Formula  Symmetry  System  Theory  ΔHf [eV/atom]  experimental value
Hg2 Pt2 Sr1  I4/mmm  -  DFT-PBE  -0.44  -
GdPt2Cd7  Pmmm  -  DFT (r2SCAN)  -0.28  -
Cs2MnBr5  P4/mmm  -  DFT (r2SCAN)  -1.56  -
Hf3 La2 Lu2 O12  P-1  -  DFT-PBE  -3.47  -
B33 HfNi  -  spin-restricted  DFT (r2SCAN)  -0.50  HfNi (Cmcm): formation enthalpy = -96.7 kJ/mol, or -0.501 eV per atom (by direct synthesis calorimetry)
PdBe3  P63/mmc  -  DFT (r2SCAN)  -0.31  -
La1 Pd3 Pt2  Imm2  -  DFT (r2SCAN)  -0.64  -
K2MnVO4  Pc  -  r2SCAN+U  -2.15  -
B3 MgTe  -  -  DFT (r2SCAN)  -1.06  MgTe (phase not stated): formation enthalpy = -50 kcal/mol (298 K)
Al5 Fe2 Ti1  I4/mmm  -  DFT (r2SCAN)  -0.32  -
AgHgMo2F16  P-1  -  r2SCAN+U  -2.19  -
Mo1 Ti3  Fm-3m  -  DFT-PBE  0.01  -